Simulation summary

r²SCAN+D3(BJ) predicts that a sheet of alpha-HgI2 (P42/nmc) (2 layers) has an average nearest-neighbor distance of 2.828 Å and an average interlayer spacing of 6.369 Å.

PBE predicts that a (100) slab of TaNbP₂ (Imm2) (5.0 Å thick film) has a density of states N(E) averaged over approximately EF ± 0.2 eV of 0.952 states/eV per atom.

PBE predicts that BaSrRh₄Ge₄ (C2/m) has a density of states N(E) averaged over approximately EF ± 0.2 eV of 0.284 states/eV per atom.

PBEsol gives a (11-20) slab of In₂GaAsSb₂ (P3m1) (9.0 Å thick film) a CBM depth below vacuum of 4.0 eV.

HSE06@PBE gives a (10-10) slab of wurtzite CdTe (11.9 Å thick film) a calculated band gap of 2.0 eV. Experimentally, CdTe (P63mc) has a band gap of 1.47 eV (film, UV-Vis absorption).

HSE06 gives Sb(Ti) in geikielite (MgTiO₃) (sublattice concentration 1/8) a total spin magnetic moment of the cell of 1 Bohr magnetons and a largest atomic spin magnetic moment of 0.229 Bohr magnetons.

PBEsol gives CaZnCu4 (Cmmm) an average distance between Cu and its 6 nearest neighbours of 2.497 Å.

PBEsol predicts that a sheet of BiSbOS2 (remark: doubtful) has a CBM depth below vacuum of 3.2 eV.

RPBE gives Ga3P2Sb (Imm2) an enthalpy of formation of -0.3 eV per atom.

PBE predicts that the (100) surface of Cu3Sn (Pmmn) (4.3 Å film) has an average nearest-neighbor distance of 2.634 Å, a z_max − z_min of the slab's atomic positions of 2.693 Å and a shortest nearest-neighbor distance of 2.568 Å.

GFN1-xTB (tight binding) gives In2Al2P3As (Cmm2) a G_VRH of 23.16 GPa, an isotropic Young's modulus in the Voigt–Reuss–Hill (VRH) scheme of 62.37 GPa, a Poisson's ratio (Voigt–Reuss–Hill average) of 0.346, an estimated Vickers hardness (empirical correlation) of 3.497 GPa, a longitudinal wave speed cL in a polycrystal of 4.992 km/s and a polycrystalline transverse sound velocity of 2.421 km/s.

AM05 predicts that a (11-20) slab of In₅P₄As (R3m) (8.5 Å thick film) (remark: doubtful: it includes the strain energy of another functional's geometry) has a surface energy σ of 0.6 J/m2.